First-principles data

crystal & space group & case & functional & remark & result & expt. \\
\hline
RbS$_4$Sn & P2$_1$/c, #14 & (10$\bar{1}$) slab & r²SCAN+rVV10 & - & surface energy 0.30 J/m2 & - \\
Cu$_2$GeS$_2$Se$_2$Zn & Pmn2$_1$, #31 & - & HSE06 with spin-orbit coupling & - & computed band gap 1.44 eV & Cu2GeS2Se2Zn (alloy, I-4): band gap 1.69 eV (film, external quantum efficiency edge) \\
ordered CuGa$_{0.5}$Al$_{0.5}$Te$_2$ & I$\bar{4}$, #82 & interstitial Au atom ($\mathrm{Au_{i}}$) & the study of a defect in HSE06 (with r²SCAN+rVV10's lattice and size correction) & - & defect's donor level by HSE06, below the conduction-band bottom 0.54 eV; defect's acceptor level by HSE06, above the valence-band top 1.35 eV; defect's deepest level by HSE06, from the nearer band edge 0.54 eV & - \\
C$_2$Hf$_2$Nb & C2/c, #15 & dilute solid solution of calcium & r2SCAN & - & heat of solution of Ca 2.01 eV; heat of solution of Ca at saturation 2.01 eV; change of volume by one atom of Ca 5.1 Å³ & - \\
BiO$_6$Pr$_3$ & R$\bar{3}$, #148 & - & HSE06 & 4f levels left out & computed band gap 3.77 eV & - \\
Heusler AlCo$_2$Ti & Fm$\bar{3}$m, #225 & (331) slab & r2SCAN & - & work function 4.07 eV & - \\
KLaS4 & P4/nbm & - & r²SCAN+rVV10 & - & density 3.42 g/cm³; energy above competing phases 17 meV/atom; cohesive energy 4.38 eV/atom & - \\
Pt2Si & I4/mmm & - & RPBE & - & adsorption energy of S by RPBE -0.30 eV & - \\
O$_{15}$Sr$_5$Ta$_4$ & P$\bar{3}$m1, #164 & - & HSE06 & - & computed band gap 4.48 eV & band gap 4.75 eV (powder) \\
BiS$_3$Sm & Pnma, #62 & - & HSE06 & 4f levels left out & computed band gap 2.31 eV & - \\
Ga$_{16}$Ir$_7$Sc$_6$ & Fm$\bar{3}$m, #225 & (331) slab & r2SCAN & - & surface energy 1.34 J/m2 & - \\
ordered ZnTe$_{0.5}$S$_{0.5}$ & P3m1, #156 & - & r²SCAN+rVV10 & - & bulk modulus 62 GPa & - \\
fergusonite lutetium niobate & - & - & HSE06, of the electrons alone, at long wavelengths & - & refractive index 2.075; birefringence 0.111 & - \\
Ag$_2$GeHgSSe$_3$ & Cm, #8 & Ni-on-Ag substitution ($\mathrm{Ni_{Ag}}$) & r²SCAN+rVV10, against HSE06's band edges & - & defect's donor level, below the conduction-band bottom 0.21 eV; defect's deepest level, from the nearer band edge 0.21 eV; peak of the defect's emission 0.44 eV; defect's classical barrier to capture 0.29 eV & - \\
C$_2$TaV$_2$ & R$\bar{3}$m, #166 & (01$\bar{1}$5) slab & LDA & - & surface energy 2.39 J/m2 & - \\
Mg$_3$Tb & Fm$\bar{3}$m, #225 & - & r2SCAN & 4f moments left out & magnetic moment 0.00 μB/atom & - \\
Al$_3$Sb$_3$Zr$_{10}$ & P$\bar{6}$2m, #189 & - & r²SCAN+rVV10 & - & volume 21.5 Å³/atom & - \\
Bi$_3$Sc$_4$Te & Cmmm, #65 & - & r2SCAN & - & formation energy -0.96 eV/atom & - \\
ScMnPt2 & Pmmm & neutral Mn vacancy, Mn-rich & r2SCAN & - & formation energy 1.54 eV & - \\
Cu$_8$Ga$_7$MoO$_{16}$ & P1, #1 & - & r2SCAN & the magnetic order is undecided & largest atomic moment 1.00 μB; magnetisation 0.07 T; size of the spin polarisation at Fermi level 57 %; lead of parallel spins over the best other order -1 meV per magnetic atom & - \\
Mn2Sn3O8 & P63mc & element: Li & derived from the filling of voids (a learned potential's choice of filling) & - & capacity on filling it with Li 22 mAh/g & - \\
Ca$_2$O$_8$V$_3$ & C2/m, #12 & - & r²SCAN+rVV10 & - & density-of-states mass of the electrons 1.44 mₑ; density-of-states mass of the holes 5.11 mₑ; electrons' least distance to the next band, among the states near their edge 0.52 eV; electron mass in the lightest direction 1.56 mₑ; electron mass in the heaviest direction 5.32 mₑ; distance from the electrons' edge to the other spin's 0.64 eV & - \\
MgSb2Se4 & C2/m & - & HSE06 & - & computed least direct gap 1.65 eV; computed band gap with spin-orbit coupling 1.49 eV & - \\
Co$_7$Ga$_3$ & C2/m, #12 & interstitial N atom ($\mathrm{N_{i}}$) & r2SCAN & - & binding energy of one added N atom -0.90 eV; volume that one added N atom takes up 7.0 Å³; change of the cell's net moment with one N atom added -1.09 μB & - \\